PBEsol predicts that Hf2 O9 Sn1 Sr3 [P-3m1] (-0.8% biaxial strain in the (0001) plane) has a strain normal to the (0001) plane of 0.667 %.

PBEsol gives LiCu4PAs2 [P4/mmm] (at 4 GPa) a density of states within about 0.2 eV of the Fermi level of 0.454 states/eV per atom.

PBE predicts that Ba2LaRuO6 [R-3] has a net magnetic moment of 0.30 μB/atom.

LDA predicts that Ga2 Y1 [P6/mmm] (+3% uniaxial strain along [0001]) has a volume of 20.0 Å³/atom. As measured, unstrained Ga2 Y1 (P6/mmm) has a volume of 21.10 Å³/atom (diffraction).

PBEsol gives Al1 Ga1 In2 S6 [P-6m2] (at 3 GPa) a change in volume of -3.227 %.

PBEsol gives ordered W<sub>0.75</sub>Mo<sub>0.25</sub>O<sub>3</sub> [P4/mmm] (+1.12% shear strain between [100] and [001]) (remark: doubtful: the gap is so narrow that the bands may be inverted) a mean electron effective mass of 0.21 m_e.

LDA predicts that ZrCo2 [Fd-3m] has a calculated band gap of 0.00 eV.

revTPSS gives PtCo2Ni [P3m1] (-2.4% uniaxial strain along [1-100]) a net magnetic moment of 1.13 μB/atom.

r²SCAN predicts that S4 Sn1 Zr1 [Cmmm] has a density of states within about 0.2 eV of the Fermi level of 0.049 states/eV per atom.

PBE+U predicts that Bi2Co2Ga2O9 [Pbam] has a volume of 12.7 Å³/atom.

GFN1-xTB (tight binding) predicts that WMoS2Se2 [P-3m1] (remark: doubtful: it relaxed to a cell whose proportions differ from the given one's by over 8%) has a hole mass (harmonic mean over directions) of 0.947 m_e.

PBE predicts that C1 N3 V1 Zr3 [Amm2] has a formation energy of -1.35 eV/atom.

PBEsol predicts that CoNi3Si8 [R-3m] has a density of states within about 0.4 eV of the Fermi level of 0.228 states/eV per atom.

PBE gives TiV2TaO8 [Pm] a net magnetic moment of 0.25 μB/atom.

r²SCAN predicts that Co1 Mn2 Pd1 [P4/mmm] (remark: doubtful: it includes the strain energy of another functional's geometry) has a formation energy of -0.34 eV/atom.

LDA gives Ru1 Se2 [Pa-3] a Poisson's ratio (Hill average) of 0.243, a longitudinal speed of sound in a polycrystal of 6.110 km/s, a transverse speed of sound in a polycrystal of 3.561 km/s and an elastic Debye temperature of 453.6 K.

PBEsol gives In1 Ni2 Sc1 [Fm-3m] a calculated band gap of 0.00 eV.

PBEsol predicts that Cr1 P1 [P6<sub>3</sub>/mmc] has a formation energy of -0.60 eV/atom. Measurements on Cr1 P1 (Pnma) find a formation enthalpy of -106.7 kJ/mol (298 K, relative to red phosphorus).

LDA gives cubic BaZrO<sub>3</sub> [Pm-3m] (remark: without LO-TO splitting) a highest zone-center phonon frequency of 524 cm-1. When it is measured, the highest zone-centre phonon is 516 cm⁻¹ (cubic perovskite, single crystal, infrared reflectivity with Kramers-Kronig analysis).

PBE predicts that Cl6 Cs1 Li1 Pb2 [P4/mmm] has a formation energy of -1.32 eV/atom.

PET-MAD-S 1.6 (machine-learned potential) predicts that Cd1 F6 Sn1 [R-3] (+4.5% biaxial strain in the (0001) plane) (remark: doubtful: it relaxed to a cell whose proportions differ from the given one's by over 8%) has a volume of 15.8 Å³/atom. In the lab, unstrained Cd1 F6 Sn1 (R-3) shows a volume of 15.06 Å³/atom (diffraction).

r²SCAN predicts that a 2D sheet of S2 Zr1 has an electron affinity of 5.23 eV.

HSE06 predicts that alpha-CsCl [Pm-3m] has a calculated smallest direct gap of 6.328 eV. In the lab, CsCl (Pm-3m) shows a band gap of 8.3 eV.

LDA gives Cl1 N1 Zn2 [P3m1] (+3% biaxial strain in the (0001) plane) a calculated band gap of 0.00 eV. Experiment gives unstrained Cl1 N1 Zn2 (Pna21) a band gap of 3.21 eV.